DFT results

With r2SCAN+U+rVV10, we obtain for Mo₂MnO₄ (I4₁/amd, #141) a largest site-resolved magnetic moment of 4.06 μ_B, a net magnetization of 0.00 T and an energetic preference for ferromagnetism over the lowest-lying alternative ordering of -144 meV per magnetic atom.

Calculations on GdPd2O4 (I41/a) with DFT (r2SCAN) (remark: the magnetic order is undecided) yield a total magnetic moment per atom of 0.00 μB/atom.

Calculations on HgTl₂Br₄ (P2₁, #4) with r2SCAN+rVV10 yield a total magnetic moment per atom of 0.00 μB/atom.

With r2SCAN+rVV10, we obtain for Mn₄KAsTe₃ (Cmcm, #63) a total magnetic moment per atom of 0.00 μB/atom.

With DFT (r2SCAN), we obtain for PbPd₆Te₂ (I4mm, #107) a ΔH_f of -0.34 eV atom⁻¹.

With hybrid DFT (HSE06), we obtain for Bi₂LuO₄I (P4/mmm, #123) a computed min. direct gap of 2.73 eV, a calculated density of 8.99 g/cm^3 and an E_hull (compound itself excluded from the hull) of -51 meV per atom.

With r2SCAN+rVV10, we obtain for vacancy-ordered double perovskite cesium tellurium bromide a volume per atom of 35.6 Å³/atom. In the lab, it shows a volume of 35.85 Å³/atom (diffraction).

Calculations on PtCeSi (I4₁md, #109) with DFT (PBE) yield a ΔH_f of -1.10 eV atom⁻¹.

Calculations on Mn₄F₁₅ (P1, #1) with r2SCAN+U yield a computed E_g of 0.42 eV.

Calculations on Rb4NaTlO4 (P21212) with DFT (r2SCAN) yield a ΔH_f of -1.23 eV atom⁻¹.

With hybrid DFT (HSE06), we obtain for TiFeCu₂S₄ (P4̄m2, #115) a ΔH_f of -0.79 eV atom⁻¹.

Calculations on Ir₃OsY₂B₄ (C2, #5) with DFT (PBE) yield a volume per atom of 14.8 Å³/atom.

With DFT (r2SCAN), we obtain for CaCoH3 (Pm-3m) a ΔH_f of -0.52 eV atom⁻¹.

Calculations on Sr2LaN2 (P63/mmc) with r2SCAN+rVV10 yield a calculated density of 4.56 g/cm^3, an E_hull (compound itself excluded from the hull) of 11 meV per atom, a cohesive energy of the solid of 4.59 eV atom⁻¹ and an electronic DOS g(E_F) of 0.18 per eV per atom.

Calculations on ordered IrGe₀.₅Si₀.₅ (P2₁/m, #11) with DFT (r2SCAN) yield a volume per atom of 14.9 Å³/atom.

Calculations on PaOF₃ (P2/m, #10) with r2SCAN+rVV10 yield a volume per atom of 21.5 Å³/atom.

With r2SCAN+rVV10, we obtain for GaBiO₃ (R3c, #161) a volume per atom of 12.0 Å³/atom.

Calculations on C11b AlCr₂ (ISPIN = 1) with DFT (r2SCAN) yield a volume per atom of 12.3 Å³/atom.

With DFT (PBE), we obtain for Ti₂BS (P6₃/mmc, #194) a calculated density of 4.32 g/cm^3, an E_hull (compound itself excluded from the hull) of 88 meV per atom, a cohesive energy of the solid of 6.07 eV atom⁻¹ and an electronic DOS g(E_F) of 0.58 per eV per atom.

With DFT (r2SCAN), we obtain for MnNaRb₂F₆ (I4/mmm, #139) a computed min. direct gap of 1.18 eV.

With r2SCAN+rVV10, we obtain for GaNi₃ (Pm3̄m, #221) a calculated density of 9.30 g/cm^3, an E_hull (compound itself excluded from the hull) of -29 meV per atom, a cohesive energy of the solid of 4.73 eV atom⁻¹ and an electronic DOS g(E_F) of 0.51 per eV per atom.

Calculations on Cs2CuCo(CN)6 (Fm-3m) with r2SCAN+rVV10 yield a volume per atom of 17.5 Å³/atom.

With hybrid DFT (HSE06), we obtain for AgCs₂AsCl₆ (P4mm, #99) a computed E_g of 1.19 eV.

With r2SCAN+U, we obtain for FeSnO3(OH) (Pmc21) a largest site-resolved magnetic moment of 3.97 μ_B, a net magnetization of 0.00 T and an energetic preference for ferromagnetism over the lowest-lying alternative ordering of -16 meV per magnetic atom.

Calculations on zinc aluminum telluride (ZnAl₂Te₄) (Cmc2₁, #36) with hybrid DFT (HSE06) yield a computed min. direct gap of 2.33 eV.

With r2SCAN+U, we obtain for RbKMnCl5 (P4/nmm) a largest site-resolved magnetic moment of 3.71 μ_B, a net magnetization of 0.00 T and an energetic preference for ferromagnetism over the lowest-lying alternative ordering of -1 meV per magnetic atom.

Calculations on Al₂GaNi₃ (P4/mmm, #123) with DFT (r2SCAN) yield a calculated density of 7.04 g/cm^3, an E_hull (compound itself excluded from the hull) of 10 meV per atom, a cohesive energy of the solid of 4.57 eV atom⁻¹ and an electronic DOS g(E_F) of 0.41 per eV per atom.

Calculations on chlorine pentafluoride (ClF₅) (Cmc2₁, #36) with diffusion Monte Carlo on cohesion (with LDA's fixed nodes) yield a DMC atomization energy per atom of 1.36 eV atom⁻¹.

Calculations on Cr₂Fe₂O₉ (C2/m, #12) with r2SCAN+U yield a largest site-resolved magnetic moment of 3.66 μ_B, a net magnetization of 0.00 T and an energetic preference for ferromagnetism over the lowest-lying alternative ordering of -170 meV per magnetic atom.

With DFT (PBE), we obtain for MnLa₂NaO₆ (P2₁/c, #14) a total magnetic moment per atom of 0.20 μB/atom.

With r2SCAN+rVV10, we obtain for HgTl₂Te₄ (I4̄2d, #122) a computed E_g of 0.69 eV.

With DFT (r2SCAN), we obtain for Li3Ni4MnO8 (P-1) a volume per atom of 8.6 Å³/atom.